NNbO$_{3}$Zr in P2$_{1}$, (001) surface by r2SCAN → surface energy σ 1.48 J m⁻²
Cu$_{2}$IrO$_{5}$ in P1 by r2SCAN → calculated bandgap 0.00 eV
Hf$_{2}$InO$_{8}$Ta in I$\bar{4}$2m by r2SCAN → volume per atom 11.3 Å³ per atom
Zr3N4 in Pnma by the learned potential PET-MAD, at its own relaxed structure and not DFT's → MLIP-relaxed volume 11.84 Å³ per atom, formation energy ΔE$_{f}$ with structures relaxed and evaluated by a machine-learned interatomic potential -1.760 eV/atom, formation energy with respect to competing phases, with relaxations and energies from the same ML interatomic potential 64 meV per atom; vs measured: Zr3N4 (I-43d): volume 10.94 Å³/atom (diffraction)
BiO$_{5}$ScSn in Cc by r2SCAN+rVV10 → magnetic moment 0.00 μB/atom
O$_{7}$Tl$_{2}$V$_{2}$ in Fd$\bar{3}$m by r2SCAN+rVV10 → calculated bandgap 0.00 eV
NaMgAlIrO6 in R3 by r2SCAN+rVV10 → volume per atom 10.0 Å³ per atom
BaF$_{6}$SrTi in P2$_{1}$/c by r2SCAN+U → ρ 4.61 g/cm3, energy relative to competing phases 54 meV per atom
LaCr3Sn in Pmma by r2SCAN → ρ 6.68 g/cm3, energy relative to competing phases 91 meV per atom, cohesive energy per atom 3.81 eV/atom, N(E$_{F}$) 0.27 per eV per atom
FeGaRh$_{2}$ in Cmcm by r2SCAN (remark: the magnetic order is undecided) → magnetic moment 1.08 μB/atom
CuF in Pnma by r2SCAN+U → ρ 5.90 g/cm3
BeSi$_{3}$Y$_{2}$ in P6/mmm by r2SCAN → calculated bandgap 0.00 eV